First-principles data

Crystal; Space group; Functional; Remark; Highest Γ-point phonon frequency [cm⁻¹]; experimental value
Ba4Ge2MgN6; #70; DFT (r2SCAN); without LO-TO splitting; 748; -
CsMgSb; P4/nmm; r²SCAN+rVV10; without LO-TO splitting; 259; -
AgScSe3Sr; #11; DFT (r2SCAN); without LO-TO splitting; 250; -
Gd3CCl3; I4132; DFT (r2SCAN); without LO-TO splitting; 393; -
CoGeMg; #129; DFT (r2SCAN); without LO-TO splitting; 299; -
Al3Ba3Ga2; #194; DFT (r2SCAN); without LO-TO splitting; 272; -
Cu2ZnTiS4; I-42m; DFT (r2SCAN); without LO-TO splitting; 411; -
La4RhO7; C2/m; DFT (r2SCAN); without LO-TO splitting; 586; -
AgCo2F6; #2; r²SCAN+U; without LO-TO splitting; 432; -
CrCuS3Sr; #11; DFT (r2SCAN); without LO-TO splitting; 320; -
AuAlS2; P63/mmc; DFT (r2SCAN); without LO-TO splitting; 504; -
cubic Laves phase LaNi2; -; DFT (r2SCAN); without LO-TO splitting; 214; -
FePO4; P6422; r²SCAN+U; "has imaginary modes; without LO-TO splitting"; 1202; -
BaFe2(SeO3)4; P2/c; r²SCAN+U; without LO-TO splitting; 849; -
BBaLaS4; #11; DFT (r2SCAN); without LO-TO splitting; 629; -
CoMnP2O7; P1; r²SCAN+U; without LO-TO splitting; 1109; -
γ-CuTi-type AgZr; -; DFT (r2SCAN); without LO-TO splitting; 211; -
Heusler Au2ErIn; -; DFT (r2SCAN); without LO-TO splitting; 118; -
Pb(SCN)2; C2/c; r²SCAN+rVV10; without LO-TO splitting; 2067; highest zone-centre phonon 2034 cm⁻¹ (powder, 295 K, Raman)
GdLiO12P4; #15; DFT (r2SCAN); without LO-TO splitting; 1319; -
Na2FeO4; Cmcm; r²SCAN+U; "has imaginary modes; without LO-TO splitting"; 916; -
Co3MgMnO8; #5; r²SCAN+U; without LO-TO splitting; 655; -
rock-salt LaS; -; r²SCAN+rVV10; without LO-TO splitting; 264; -
Cu6La4MnS10; #2; DFT (r2SCAN); without LO-TO splitting; 338; -
Ba6Sc2Al4O15; P2/c; DFT (r2SCAN); without LO-TO splitting; 894; -
AsCaSbSrZn; #36; r²SCAN+rVV10; without LO-TO splitting; 235; -
F7ScSr2; #14; DFT (r2SCAN); without LO-TO splitting; 516; -
Ca2Nb2O7; #12; DFT (r2SCAN); without LO-TO splitting; 879; -
LiAsF6·H2O; #74; DFT (r2SCAN); without LO-TO splitting; 3739; -
AgBSe2; #15; DFT (r2SCAN); "has imaginary modes; without LO-TO splitting"; 699; -
ZnNiAlO4; C2/c; r²SCAN+U; without LO-TO splitting; 726; -
GaCr3Se5; C2/m; DFT (r2SCAN); "has imaginary modes; without LO-TO splitting"; 295; -